{"formula": "rhombohedral magnesium zinc selenide MgZnSe2", "sg": "R3m, no. 160", "xc": "sX-LDA", "theoretical energy band gap [eV]": 2.47}
{"formula": "trigonal VTaSiC3", "sg": "P3m1, no. 156", "case": "-1% uniaxial strain along [1-100]", "xc": "PBEsol+DMFT", "theoretical energy band gap [eV]": 0.00}
{"formula": "C40 VSi2", "case": "+2% uniaxial strain along [0001], other dimensions held", "xc": "r2SCAN meta-GGA", "theoretical energy band gap [eV]": 0.00, "lab value": "unstrained VSi2 (P6222): band gap = 0 eV (a metal, no gap)"}
{"formula": "HgF", "sg": "F-43m", "xc": "rev-vdW-DF2", "theoretical energy band gap [eV]": 0.00}
{"formula": "monoclinic Pb4Ge7C5", "sg": "Pm, no. 6", "xc": "HSE06 hybrid DFT", "theoretical energy band gap [eV]": 0.00}
{"formula": "tetragonal gallium telluride Ga2Te3", "sg": "I4_1md, no. 109", "case": "on the lattice of Al2Te3", "xc": "HSE06 hybrid DFT", "theoretical energy band gap [eV]": 1.62, "lab value": "unstrained Ga2Te3 (sphalerite, F-43m): band gap = 1.35 eV (298 K)"}
{"formula": "PuSe2", "sg": "P4/nmm", "case": "+1.5% biaxial strain in the (001) plane", "xc": "HSE06 hybrid DFT", "theoretical energy band gap [eV]": 0.00}
{"formula": "Ba2MnO3", "sg": "P-3m1", "case": "at 8 GPa", "xc": "HSE06 hybrid DFT", "remark": "doubtful: two programs disagree under PBEsol", "theoretical energy band gap [eV]": 2.29}
{"formula": "SnPbCd2Br4I4", "sg": "P-1", "case": "+1.5% biaxial strain in the (100) plane", "xc": "HSE06 hybrid DFT", "theoretical energy band gap [eV]": 2.89}
{"formula": "Zr8Pt4Zn3Hg", "sg": "Immm", "case": "-1.5% biaxial strain in the (001) plane", "xc": "DFT (PBEsol)", "theoretical energy band gap [eV]": 0.00}
{"formula": "tetragonal sodium aluminum selenide NaAlSe2", "sg": "I-42d, no. 122", "xc": "HSE06 hybrid DFT", "theoretical energy band gap [eV]": 3.63}
{"formula": "rhombohedral Ga2S2Te", "sg": "R-3m, no. 166", "case": "-3% biaxial strain in the (0001) plane", "xc": "HSE06+D3(BJ)", "theoretical energy band gap [eV]": 0.00}
{"formula": "BaPbHgO2I2", "sg": "Cm", "xc": "HLE17", "theoretical energy band gap [eV]": 3.07}
{"formula": "monoclinic CuAg5As2S8", "sg": "C2, no. 5", "xc": "r2SCAN meta-GGA", "theoretical energy band gap [eV]": 0.63}
{"formula": "Ni2AuCuIn8", "sg": "P422", "xc": "HSE12+SOC", "theoretical energy band gap [eV]": 0.00}
{"formula": "tetragonal magnesium mercury zinc telluride MgHg2ZnTe4", "sg": "I-4, no. 82", "xc": "sX-LDA", "theoretical energy band gap [eV]": 1.18}
{"formula": "tetragonal silver copper fluoride AgCu2F4", "sg": "P-42m, no. 111", "case": "at 1 GPa", "xc": "DFT (PBEsol)", "theoretical energy band gap [eV]": 0.00}
{"formula": "tetragonal manganese boride Mn2B", "sg": "I4/mcm, no. 140", "xc": "mTASK", "theoretical energy band gap [eV]": 0.00, "lab value": "Mn2B (phase not stated): band gap = 0 eV (a metal, no gap)"}
{"formula": "hexagonal N", "sg": "P6_3/mmc, no. 194", "case": "at 1 GPa", "xc": "rev-vdW-DF2", "theoretical energy band gap [eV]": 6.37, "lab value": "N2 (Pa-3): optical gap = 8.5 eV (film, 6 K, VUV absorption)"}
{"formula": "monoclinic strontium tantalum chloride SrTaCl7", "sg": "P2_1/m, no. 11", "xc": "DFT (PBEsol)", "theoretical energy band gap [eV]": 2.17}
{"formula": "trigonal SnGe3C2", "sg": "P3m1, no. 156", "xc": "HSE06 hybrid DFT", "theoretical energy band gap [eV]": 0.00}
{"formula": "orthorhombic Mn-Al compound Mn5Al6", "sg": "Immm, no. 71", "xc": "HSE06 hybrid DFT", "theoretical energy band gap [eV]": 0.00}
{"formula": "trigonal cobalt palladium germanide Co3Pd2Ge3", "sg": "P3m1, no. 156", "xc": "PBEsol+DMFT", "theoretical energy band gap [eV]": 0.00}
{"formula": "tetragonal palladium nickel selenide Pd9Ni2Se", "sg": "P4/mmm, no. 123", "xc": "HSE06 hybrid DFT", "theoretical energy band gap [eV]": 0.00}